Computed values

Sb<sub>2</sub>O<sub>5</sub> in No. 14 (at 2.5 GPa) was studied in HSE06@PBE, where its theoretical VBM–CBM gap equals 2.01 eV. When Sb2O5 (phase not stated) is measured, the band gap is 3.0 eV (anodic passive film on the metal). Within PBEsol, Au<sub>6</sub>GaAlF<sub>12</sub> in No. 166 (remark: doubtful: the gap is so narrow that the bands may be crossed or inverted) is found to have a theoretical VBM–CBM gap of 0.05 eV. Within PBEsol, sulvanite Cu<sub>3</sub>NbS<sub>4</sub> is found to have a theoretical VBM–CBM gap of 1.65 eV. Within GW (G₀W₀@LDA), 2H-Si (-2.25% biaxial strain in the (0001) plane) is found to have a theoretical VBM–CBM gap of 1.01 eV. Measurements on unstrained Si (4-layer polytype, P63/mmc) find a band gap of 1.2 eV (optical transmission). Within RPBE, Li<sub>4</sub>CoAuIn<sub>2</sub> in No. 160 (on the lattice of Li4CoCuIn2) is found to have a theoretical VBM–CBM gap of 0.00 eV. RbLiS in No. 129 was studied in HSE06+D3(BJ), where its theoretical VBM–CBM gap equals 4.04 eV. In7GaP4As4 in Pmm2 was studied in PBE+D3 (remark: doubtful: so small a gap may close between the k-points), where its theoretical VBM–CBM gap equals 0.05 eV. Ga<sub>3</sub>PAs<sub>2</sub> in No. 156 was studied in PBE, where its theoretical VBM–CBM gap equals 0.52 eV. CsBiF<sub>6</sub> in No. 148 was studied in GW (G₀W₀@PBE), where its theoretical VBM–CBM gap equals 6.53 eV. Within optB88-vdW, cubic ReO<sub>3</sub> (at 5 GPa) is found to have a theoretical VBM–CBM gap of 0.00 eV. Experimentally, ReO3 (Pm-3m) at ambient pressure has a band gap of 0 eV (metallic, no gap). HfSnS<sub>2</sub>Se<sub>2</sub> in No. 156 (-2.4% biaxial strain in the (0001) plane) was studied in PBE, where its theoretical VBM–CBM gap equals 0.33 eV. Within BLYP, HfZr<sub>4</sub>NbN<sub>6</sub> in No. 8 (+3% biaxial strain in the (001) plane) is found to have a theoretical VBM–CBM gap of 0.00 eV.